Calculations on TaPt₂Al (No. 123) with HSE yield a calculated band gap of 0.00 eV.
With SCAN+rVV10, we obtain for La₃Te₂S (No. 164) (at 4 GPa) a calculated band gap of 0.00 eV.
With HSE, we obtain for KYSe₂ (No. 160) a calculated band gap of 2.94 eV.
With DFT-LDA, we obtain for CsBC (P63/mmc) a calculated band gap of 0.00 eV.
When In0.5Ga0.5N (alloy, wurtzite, P63mc) is measured, the band gap is 1.75 eV (film, 295 K, optical absorption). With r2SCANh, we obtain for InGaN2 (P3m1) (-2% uniaxial strain along [0001]) a calculated band gap of 1.47 eV.
When MgTe (phase not stated) is measured, the band gap is 3.49 eV. With r²SCAN, we obtain for NiAs-type MgTe (No. 194) a calculated band gap of 1.40 eV.
Calculations on PtGeSi (No. 44) with HSE yield a calculated band gap of 0.00 eV.
Calculations on GeSi₃ (No. 59) with GFN1-xTB (tight binding) yield a calculated band gap of 0.25 eV.